First-principles data

HISS predicts that the (010) CdMgSSe surface in Cm, #8 (4.2 Å film) has a calculated smallest direct gap of 4.046 eV. r2SCAN gives CaLaCuTe3 in P21/m a calculated smallest direct gap of 0.678 eV. PBEsol gives the (100) In2PAs surface in Pca21, #29 (10.9 Å film) a calculated smallest direct gap of 0.502 eV. HSE12 gives ThCsS2F in P21/m, #11 a calculated smallest direct gap of 4.253 eV. HSE06 predicts that NaAsS2 in C2/c has a calculated smallest direct gap of 2.323 eV. When NaAsS2 (P21/c) is measured, the band gap is 2.23 eV. HSE06 gives the (100) surface of MgC2 in P42/mnm (7.8 Å film) a calculated smallest direct gap of 4.203 eV. LDA predicts that Zn2HgSe3 in Cc, #9 has a calculated smallest direct gap of 0.312 eV. r2SCAN+rVV10 predicts that the (100) HgCdOSe surface in Pca21, #29 (16.7 Å film) has a calculated smallest direct gap of 0.454 eV. HSE06 predicts that the (100) surface of RbAgHgTe2 in C2/m (20.6 Å film) has a calculated smallest direct gap of 1.058 eV. HSE06 predicts that ZnCaP in C2/m, #12 has a calculated smallest direct gap of 1.349 eV. HISS predicts that the (001) PdRb2H2 surface in I4/mmm, #139 (19.0 Å film) has a calculated smallest direct gap of 2.249 eV. HISS gives the (010) surface of NaO2Br in P21/c (5.7 Å film) a calculated smallest direct gap of 4.511 eV. mBEEF predicts that the (100) AlAg2BSe4 surface in I-4, #82 (14.4 Å film) has a calculated smallest direct gap of 1.228 eV. HSEsol predicts that the (100) ZnHg2STe2 surface in I-4m2, #119 (6.5 Å film) has a calculated smallest direct gap of 1.401 eV. HSE12s gives the (100) BiMgCs surface in P4/nmm, #129 (10.0 Å film) a calculated smallest direct gap of 1.087 eV. PBEsol predicts that the (001) Cu4CaP2 surface in P42/mnm, #136 (3.7 Å film) has a calculated smallest direct gap of 0.369 eV. HSEsol+SOC gives Hg3S2Se in P3m1, #156 a calculated smallest direct gap of 0.227 eV. TASK gives the (100) Al3AsSb2 surface in I-4m2, #119 (10.6 Å film) a calculated smallest direct gap of 1.681 eV. HSE06 predicts that a (11-20) film of Sr2BiI (about 10 Å thick (on the ordered crystal's own axes), with Sb for the outermost Bi) has a calculated smallest direct gap of 1.486 eV. HSEsol gives the (110) surface of Sb2OS2 in Cmc21 (3.7 Å film) a calculated smallest direct gap of 2.407 eV. PBEsol predicts that the (100) SnHfSr2O6 surface in I4/m, #87 (11.4 Å film) has a calculated smallest direct gap of 2.752 eV. r2SCAN predicts that the (11-20) surface of MgSnO3 in R3c (5.3 Å film) has a calculated smallest direct gap of 1.913 eV. rSCAN gives the (11-20) Pb5STe4 surface in R-3m, #166 (9.0 Å film) a calculated smallest direct gap of 1.345 eV. vdW-DF3-opt2 gives the (010) surface of NaSnF2Cl in P21/m (9.9 Å film) a calculated smallest direct gap of 3.793 eV. HSE06 gives the (010) LiNaTe surface in Pnma, #62 (6.8 Å film) a calculated smallest direct gap of 2.800 eV. r2SCAN+rVV10 predicts that the (010) surface of Hg3STe2 in Imm2 (20.1 Å film) (remark: doubtful: the gap is so narrow that the bands may be crossed or inverted) has a calculated smallest direct gap of 0.110 eV. HISS gives the (110) CdPb4S5 surface in I4, #79 (19.4 Å film) a calculated smallest direct gap of 2.019 eV. HSE06@PBE gives the (100) Ga2AlN3 surface in Cmc21, #36 (9.5 Å film) a calculated smallest direct gap of 3.511 eV. Measurements on Ga2AlN3 (alloy, P63mc) find a band gap of 4.09 eV (film, photoluminescence peak). HSE06 gives SnPbSe2 in R3m, #160 a calculated smallest direct gap of 1.145 eV. HSE06 predicts that the (11-20) Al2In2P3As surface in P3m1, #156 (8.1 Å film) has a calculated smallest direct gap of 2.548 eV. HSE06 predicts that the (100) PdCs2H4 surface in P42/mnm, #136 (12.2 Å film) has a calculated smallest direct gap of 3.994 eV. HSE06+D3 predicts that a sheet of YHBrI in R3m (2 layers) has a calculated smallest direct gap of 4.271 eV.